Q: What does rVV10 give for NbSnPt2S8 (P2/m)?
A: The average volume per atom is 20.8 Å³ per atom.

Task: estimate the r²SCAN result for Ta4Nb7 (P-1) (at 9 GPa).
Answer: mean density of states in a window of roughly ±0.4 eV centred on EF 1.308 states/eV per atom

Q: What does r2SCAN-L give for V4PbC2As (P-6m2)?
A: The formation enthalpy is -0.40 eV atom⁻¹.

Q: What does r2SCAN+D4 give for C16H30Si2 (P-1, no. 2) (at p = 2 GPa) (remark: doubtful)?
A: The electron effective mass m* is 3.65 m_0.

Task: estimate the MACE-MPA-0 (machine-learned potential) result for Al2PAs (P3m1, no. 156).
Answer: softest optical mode frequency at q = 0 (negative if unstable) 67.90 cm⁻¹

Q: What does HSE06 give for Pb5HgSe6 (C2/m, no. 12) ((001)-plane biaxial strain: -0.75%)?
A: The longest center-to-vertex distance in the Pb coordination polyhedron is 3.205 angstrom and the strain along the (001) plane normal is 0.812 %.

Task: estimate the HSE06 result for Cu2InBSe4 (C2, no. 5).
Answer: optical absorption threshold at 10 per micron 2.624 eV, reflectance R at λ = 589 nm 28.40 %, index of refraction at 589 nm 3.264, extinction coefficient κ (λ = 589 nm) 0.230, index of refraction at 193 nm 2.146 and extinction coefficient κ (λ = 193 nm) 1.785

Q: What does rev-vdW-DF2 give for Sn5SiC4 (R3m, no. 160) (at p = 8 GPa)?
A: The average volume per atom is 15.9 Å³ per atom.

Task: estimate the PBEsol result for MnPt7 (I4/mmm, no. 139) (+2.25% [001] uniaxial strain, lateral dimensions fixed) (remark: doubtful: the k-mesh, or the interpolation on it, may be too coarse).
Answer: elastic strain energy 7.846 meV per atom and uniaxial normal stress (compression negative) 7.480 GPa

Q: What does PBEsol give for Mg5Ag3 (Cmmm, no. 65)?
A: The mean density of states in a window of roughly ±0.2 eV centred on EF is 0.285 states/eV per atom.

Q: What does optB88-vdW+U give for WMo2IrO8 (P2/m, no. 10)?
A: The mean density of states in a window of roughly ±0.4 eV centred on EF is 0.438 states/eV per atom.

Q: What does HISS give for HfVMo2N2 (Amm2, no. 38)?
A: The calculated VBM–CBM gap is 0.00 eV.

Q: What does PET-OMat-S (machine-learned potential) give for La2Ru2SnSi (P4mm, no. 99) (remark: without LO-TO splitting)?
A: The maximum zone-center phonon frequency (no LO-TO splitting) is 310 cm⁻¹.

Task: estimate the r²SCAN result for cubic Laves phase LaNi2.
Answer: average volume per atom 16.3 Å³ per atom
Experiment gives it a volume of 16.80 Å³/atom (diffraction).

Q: What does TM give for WS3 (Pbcn) (at 1 GPa)?
A: The electron effective mass m* is 0.37 m_0.

Q: What does PBEsol give for SnHgS2 (P3m1, no. 156)?
A: The formation enthalpy is -0.27 eV atom⁻¹.